DFT results

RbZnInO₃ (rubidium zinc indium oxide) [P2₁/m]
functional: r2SCAN meta-GGA
minimum zinc–oxygen bond distance d_min: 1.93 Å
minimum indium–oxygen bond distance d_min: 2.12 Å
minimum rubidium–oxygen bond distance d_min: 2.90 Å

ScPoBr [Pmmn]
functional: r2SCAN+rVV10
3d orbital population per Sc atom (occupied states): 1.6
centroid of the occupied Sc 3d PDOS (E_VBM = 0): -3.06 eV
6p orbital population per Po atom (occupied states): 4.6
centroid of the occupied Po 6p PDOS (E_VBM = 0): -2.57 eV
4p orbital population per Br atom (occupied states): 5.4
centroid of the occupied Br 4p PDOS (E_VBM = 0): -4.17 eV

Ba₃(VO)₂(PO₄)₄ [P-1]
functional: HSE06 hybrid DFT
computed Eg^dir: 3.23 eV
computed energy gap including spin-orbit interaction: 3.22 eV

Ba-Rh-In compound Ba₃Rh₃In [Cmcm]
functional: r2SCAN meta-GGA
computed energy band gap: 0.00 eV

Sr₄V₂O₉ (strontium vanadium oxide) [P-3c1]
functional: HSE06 hybrid DFT
computed Eg^dir: 3.52 eV
computed energy gap including spin-orbit interaction: 3.50 eV

Zr₂Rh₅Ge (zirconium rhodium germanide) [Pbam]
functional: r2SCAN meta-GGA
absorptive part of the interband relative permittivity at 0.5 eV: 38
absorptive part of the interband relative permittivity at 0.75 eV: 23
absorptive part of the interband relative permittivity at 1 eV: 27
absorptive part of the interband relative permittivity at 1.25 eV: 23
absorptive part of the interband relative permittivity at 1.5 eV: 24
absorptive part of the interband relative permittivity at 2 eV: 30

PdSBr₃ [C2/c]
functional: r2SCAN+rVV10
formation enthalpy: -0.21 eV per atom

LaCoP₂ (lanthanum cobalt phosphide) [P4/nmm]
functional: r2SCAN meta-GGA
normalized first moment of the occupied P 3p projected density of states about EF: -3.76 eV

Pt-Zr-In compound Pt₂ZrIn [Fm-3m]
functional: r2SCAN meta-GGA
reflectivity (450 nm): 35 %
reflectivity (550 nm): 36 %
reflectivity (633 nm): 37 %
reflectivity (650 nm): 39 %

La2Zn3Ga [Fmmm]
functional: r2SCAN meta-GGA
absorptive part of the interband relative permittivity at 3 eV: 6.6
absorptive part of the interband relative permittivity at 5 eV: 8.9

Lu₂MnO₂Se₂ [P-4m2]
functional: r2SCAN meta-GGA
m*_DOS (electrons): 1.8 m0
NC (300 K): 6.2e+19 cm⁻³
ΔE to next CB (same spin): 0.10 eV
effective mass of holes: 1.1 m0
mh* (DOS): 2.2 m0
effective DOS Nv (T = 300 K): 8.5e+19 cm⁻³

Ho-Ti-Ga compound HoTi₂Ga₄ [I4/mmm]
functional: r2SCAN meta-GGA
plasma frequency: 2.73 eV
rms Fermi velocity ⟨v_F²⟩^(1/2): 3.12 ×10⁵ m/s
ρ0λ product: 22.2 ×10⁻¹⁶ Ω m²
minimum plasma energy ħω_p: 2.58 eV
highest plasma frequency ωp in any direction: 2.99 eV
product of bulk resistivity and mean free path (ρ0λ) along the optimal axis: 19.7 ×10⁻¹⁶ Ω m²

Sc₈CO₃N₄ [R-3m]
functional: r2SCAN meta-GGA
remark: metallic, and in good metals electrons carry most of the heat
bulk-to-shear modulus ratio: 1.31
longitudinal speed of sound: 9.62 km s⁻¹
transverse elastic wave velocity vt: 5.92 km s⁻¹
Debye velocity: 6.53 km s⁻¹
θD: 864 K
minimal lattice thermal conductivity (k_min): 2.4 W/(m K)

Y-Pd-Ag compound Y₅Pd₂Ag [I4/mcm]
functional: r2SCAN meta-GGA
smallest palladium–palladium separation d_min: 2.95 Å
minimum yttrium–palladium bond distance d_min: 2.95 Å
minimum yttrium–silver bond distance d_min: 3.27 Å

Zr₂GeN [P6₃/mmc]
functional: r2SCAN meta-GGA
ħω_p (intraband, unscreened): 5.74 eV
lowest principal unscreened plasma frequency: 3.90 eV
lowest plasmon energy: 9.18 eV
total solar absorptance of an opaque surface: 38 %
T_lum (film thickness 10 nm): 24 %
hyperbolic bandwidth: 0.00 eV

Ca₅Pu₃N₈ (calcium plutonium nitride) [R-3m]
functional: r2SCAN meta-GGA
absolute local spin moment on Pu including SOC: 3.11 μB
absolute local spin moment on N including SOC: 0.15 μB
net spin moment μS from a spin-orbit calculation: 9.54 μB per formula unit

Sc-Pd-Cu-Ga compound Sc₂PdCuGa₄ [Amm2]
functional: r2SCAN meta-GGA
cell volume per atom: 16.3 Å³/atom

Pb₂InAlS₅ (lead indium aluminum sulfide) [Cmc2₁]
functional: r2SCAN meta-GGA
energy above the ground-state hull: 7 meV per atom
energy of cohesion: 3.81 eV per atom
mass per unit volume: 5.63 g/cm3
E_form (SOC): -0.818 eV per atom

LiCaPuO₅ (lithium calcium plutonium oxide) [C2/c]
functional: r2SCAN+U
formation enthalpy: -2.62 eV per atom

RbTl₂USe₄ (rubidium thallium uranium selenide) [P2/m]
functional: r2SCAN+rVV10
effective mass of electrons: 7.50 m0

Mg-Bi compound MgBi₂ [I4/mmm]
functional: r2SCAN+rVV10
remark: elastically unstable
mass per unit volume: 8.56 g/cm3

C (carbon) [Fd-3m]
functional: r2SCAN meta-GGA
2p orbital population per C atom (occupied states): 2.8
centroid of the occupied C 2p PDOS (E_VBM = 0): -6.91 eV

AmSiF7 [P21]
functional: r2SCAN meta-GGA
2p orbital population per F atom (occupied states): 5.6
centroid of the occupied F 2p PDOS (E_VBM = 0): -5.01 eV

Cs₂Nb₃O₅F₇ [C2/c]
functional: r2SCAN meta-GGA
formation enthalpy: -3.21 eV per atom

Ba₃Si₂As₄ [C2/c]
functional: HSE06 hybrid DFT
computed Eg^dir: 0.83 eV
computed energy gap including spin-orbit interaction: 0.67 eV

Mn5C2 [C2/c]
functional: r2SCAN meta-GGA
m(C): -0.09 μB

PbSe (lead selenide) [P6₃mc]
functional: r2SCAN+rVV10
cell volume per atom: 29.6 Å³/atom
measured: PbSe (Fm-3m): volume = 28.45 Å³/atom (120 K, diffraction)

TlGeRuO₆ [P312]
functional: r2SCAN meta-GGA
total magnetic moment per atom: 0.00 μB per atom

ZnMo₂O₄ (zinc molybdenum oxide) [Fd-3m]
functional: HSE06 hybrid DFT
size of the largest magnetic moment inside any molybdenum atomic sphere: 1.65 μB

MnCrO₄ (manganese chromate) [Cmcm]
functional: r2SCAN+U
3d orbital population per Mn atom (occupied states): 5.1
centroid of the occupied Mn 3d PDOS (E_VBM = 0): -3.02 eV
3d orbital population per Cr atom (occupied states): 3.9
centroid of the occupied Cr 3d PDOS (E_VBM = 0): -5.31 eV
2p orbital population per O atom (occupied states): 4.8
centroid of the occupied O 2p PDOS (E_VBM = 0): -4.11 eV

Mg-Hf-Rh-Sn compound Mg₂HfRh₄Sn [P4/mmm]
functional: r2SCAN meta-GGA
N(EF): 0.26 per eV per atom

Mg-Sn compound Mg₂Sn₃ [Imma]
functional: r2SCAN meta-GGA
average volume of magnesium atoms by Bader partitioning: 7.2 Å3
average volume of tin atoms by Bader partitioning: 37.6 Å3